DFT results

With GGA-PBE, we obtain for rhombohedral LaGaO3 (+1.5% strain along [0001], no Poisson relaxation) an average nearest-neighbor distance of 2.093 Å, a minimum distance from La to its nearest neighbors of 2.411 Å and a distance from lanthanum to the furthest atom in its first coordination sphere of 2.411 Å.
With r2SCAN+D3(BJ), we obtain for WSTe (space group P-6m2, No. 187) an E_form of -0.4 eV per atom.
Calculations on RuCo3Si8 (space group R-3m, No. 166) (-1.2% [1-100] uniaxial strain) with GGA-PBE yield a lattice constant a of 3.760 Å, a unit cell dimension c of 38.88 Å, a theoretical density of 5.210 g/cm^3, an average nearest-neighbor distance of 2.309 Å, a minimum distance from Co to its nearest neighbors of 2.262 Å and a distance from cobalt to the furthest atom in its first coordination sphere of 2.335 Å.
With rev-vdW-DF2, we obtain for ordered MoS0.5Te1.5 (space group P-3m1, No. 164) ((0001)-plane biaxial strain: -1.5%) a strain perpendicular to the (0001) plane of 0.693 %.
Calculations on SnZrGe2O8 (space group Pmm2, No. 25) with DFT-LDA yield a hole eff. mass (directional harmonic avg.) of 1.731 m_e.
With r²SCAN, we obtain for ZrGeSi2O8 (space group P3m1, No. 156) a theoretical density of 2.328 g/cm^3, an average nearest-neighbor distance of 1.673 Å, a lattice constant a of 5.469 Å, a unit cell dimension c of 9.582 Å and a mean distance between the zirconium site and the 4 closest atoms of 1.917 Å.
With GGA-PBEsol, we obtain for Ba3Ru2O7 (space group I4/mmm, No. 139) a unit cell dimension c of 21.32 Å, a theoretical density of 7.252 g/cm^3 and an average nearest-neighbor distance of 2.170 Å.
With r²SCAN, we obtain for TaReSi (space group Ima2, No. 46) ((100)-plane biaxial strain: +1%) a V/N of 15 Å³/atom.
Calculations on LiCuCl2 (space group P4/mmm, No. 123) with SevenNet-l3i5 (machine-learned potential) yield a G_Hill of 13.67 GPa, a modulus of elasticity (Hill average) of 37.15 GPa, an elastic stiffness coefficient c11 of 62.58 GPa, an elastic stiffness coefficient c12 of 27.15 GPa, an elastic stiffness coefficient c13 of 39.68 GPa and an elastic stiffness coefficient c33 of 58.67 GPa.
With GGA-PBE, we obtain for Hf6Co8Ni8P7 (space group Fm-3m, No. 225) an E_form of -0.8 eV per atom.
Calculations on SiO2 (space group P6322) (at 4 GPa) with GLLB-SC yield a computed minimum vertical band gap of 9.969 eV. Experimentally, SiO2 (P42/mnm) at ambient pressure has an optical gap of 8.75 eV (single crystal, 290 K, optical absorption threshold).
With SCAN, we obtain for SnAs (space group Fm-3m, No. 225) (constrained to the SnSb lattice) an electronic DOS in a window of about ±0.2 eV centered on the Fermi energy of 0.410 states/eV per atom and an average electron speed at the Fermi level of 12.66 10⁵ m/s.
With GGA-PBE, we obtain for AgTe (space group Pnma, No. 62) a computed minimum vertical band gap of 0.343 eV. Experimentally, it has a band gap of 0.73 eV (orthorhombic).
Calculations on Ba3HfZr2O9 (space group Cmmm, No. 65) with GGA-PBEsol yield a V/N of 15 Å³/atom.
Calculations on CsCaH3 (space group Pm-3m, No. 221) ((111)-plane biaxial strain: +1%) with CHGNet 0.3.0 (machine-learned potential) yield a strain energy per atom of 0.339 meV/atom and a mean in-plane stress (negative in compression) of 0.351 GPa.
Calculations on CoCuAl3 (space group P3m1) with PET-OMat-S (machine-learned potential) yield a G_Hill of 76.54 GPa, a modulus of elasticity (Hill average) of 189.2 GPa, an elastic stiffness coefficient c11 of 214.6 GPa, an elastic stiffness coefficient c12 of 79.16 GPa, an elastic stiffness coefficient c13 of 57.48 GPa and an elastic stiffness coefficient c33 of 259.9 GPa.